Formula & Symmetry & Case & Method & Remark & Result & experiment \\
\hline
Y$_5$Cu$_4$Ga (110) surface & P4/mmm, tetragonal & 9.7 Å thick film & DFT-HSE06 & - & average DOS within approximately ±0.2 eV of the Fermi level 0.651 states/eV per atom & - \\
hexagonal tungsten disilicide & P6$_2$22, hexagonal & tungsten-site chromium, 1 out of 9 & DFT-r2SCAN & - & cell parameter a 4.562 Å; c 6.574 Å; average distance from the dopant site to its 10 nearest neighbors 2.568 Å; relative change in volume per atom -1.217 % & - \\
MgHgGe$_2$As$_4$ & C2, monoclinic & - & DFT-PBEsol & - & calculated band gap 0.00 eV & - \\
In$_4$N$_3$P & P3m1, trigonal & neutral phosphorus monovacancy, 32-atom supercell & DFT-r2SCAN & - & average DOS within approximately ±0.4 eV of the Fermi level 0.102 states/eV per atom & - \\
Y$_5$PtZn$_4$ (101) surface & P4/mmm, tetragonal & 10.4 Å thick film & DFT-PBEsol & - & surface formation energy 1.38 J/m² & - \\
MgSiPAs & Cc, monoclinic & - & DFT-PBEsol & - & reciprocal of the direction-averaged inverse hole effective mass 0.282 m₀; arithmetic mean of the Voigt and Reuss shear moduli 29.22 GPa; VRH Young's modulus 76.74 GPa; Poisson's ratio ν$_H$ in the Hill approximation 0.313; longitudinal wave speed c$_L$ in a polycrystal 5.992 km/s & - \\
Ti$_3$SiN$_2$ & P6$_3$/mmc, hexagonal & silicon-site aluminum, 1 out of 8 & DFT-PBEsol & - & substitutional energy 0.23 eV & - \\
Ag$_2$InSe$_2$S & Cc, monoclinic & indium-site gallium, 1 out of 6 & DFT-PBEsol & - & average DOS within approximately ±0.4 eV of the Fermi level 0.495 states/eV per atom & - \\
SnGe6Si9 & Pm & Pb substituting for Si (site 1 of 9), 1 in 18 & DFT-PBEsol & - & substitutional energy 1.03 eV & - \\
ZrScCo$_4$Al$_2$ & P4/mmm, tetragonal & - & DFT-HSE06 & doubtful & enthalpy of formation -0.46 eV per atom & - \\
TiRhPtCu & P$\bar{1}$, triclinic & - & PET-OMat-S (machine-learned potential) & - & arithmetic mean of the Voigt and Reuss shear moduli 93.64 GPa; VRH Young's modulus 243.3 GPa; Poisson's ratio ν$_H$ in the Hill approximation 0.299; longitudinal wave speed c$_L$ in a polycrystal 5.210 km/s; polycrystalline transverse sound velocity 2.789 km/s; Debye temperature (elastic) 383.7 K & - \\
MoO3-II & P21/m & Zn substituting for Mo, 25% Zn & rVV10 & - & total spin magnetic moment of the cell 4 μ_B; maximum site-projected spin moment 1.453 μ_B & - \\
MgNiIn$_5$ & P4/mmm, tetragonal & magnesium-site calcium, 1 out of 4 & MS-B86bl & doubtful: it includes the strain energy of another functional's geometry & substitutional energy -1.27 eV & - \\
TaMo$_{15}$ & Pm$\bar{3}$m, cubic & neutral tantalum-on-molybdenum antisite (site 1 of 4), 32-atom supercell & DFT (LDA) & - & average DOS within approximately ±0.4 eV of the Fermi level 0.583 states/eV per atom & - \\
La2Ru4AlIn3B2 & I4mm & - & PET-MAD-S 1.6 (machine-learned potential) & - & cell volume per atom 18.0 Å3/atom & - \\
TaNb$_5$AsP$_5$ & P1, triclinic & neutral interstitial phosphorus, 48-atom supercell, referenced to the pure elements & vdW-DF3-opt2 & doubtful: it includes the strain energy of another functional's geometry & defect formation enthalpy ΔH$_f$ 2.93 eV & - \\
Cd$_3$HgZn$_4$S$_8$ & Pm, monoclinic & zinc-site lithium (site 1 of 4), 1 out of 8 & DFT-r2SCAN & - & cell parameter a 6.881 Å; cell length b 3.955 Å; c 13.34 Å; average distance from the dopant site to its 4 nearest neighbors 2.404 Å; relative change in volume per atom -0.256 % & - \\
wurtzite-derived Zn$_2$PN$_3$ & - & phosphorus-site arsenic, 1 out of 6 & M11 & - & calculated maximum gap around the Fermi energy 9.699 eV; calculated occupied-unoccupied gap 9.699 eV & undoped Zn2PN3 (Cmc21): band gap = 3.7 eV (powder, diffuse reflectance) \\
Zr$_2$VCo$_3$ (10$\bar{1}$0) surface & P6$_3$/mmc, hexagonal & 4.3 Å thick film & DFT-r2SCAN & doubtful & magnetization M 0.30 μ_B/atom & - \\
M-gadolinium tantalate & - & gadolinium-site europium, 1 out of 4 & HLE17 & - & calculated maximum gap around the Fermi energy 2.539 eV; calculated occupied-unoccupied gap 0.000 eV & - \\
LuPtP (11$\bar{2}$0) surface & P$\bar{6}$m2, hexagonal & 6.1 Å thick film & HSE12s+SOC & - & average DOS within approximately ±0.2 eV of the Fermi level 0.239 states/eV per atom & - \\
NbPtS2Se2 & Pm & - & r2SCAN+D3(BJ) & - & avg. interlayer spacing 5.928 Å & - \\
Cs$_2$PdH$_4$ (100) surface & P4$_2$/mnm, tetragonal & 15.3 Å thick film & BEEF-vdW & - & electron affinity χ 1.77 eV & - \\
Zr$_3$VC$_2$ & P6$_3$/mmc, hexagonal & - & DFT-r2SCAN & not the ground state & cell parameter a 3.303 Å; c 19.81 Å & - \\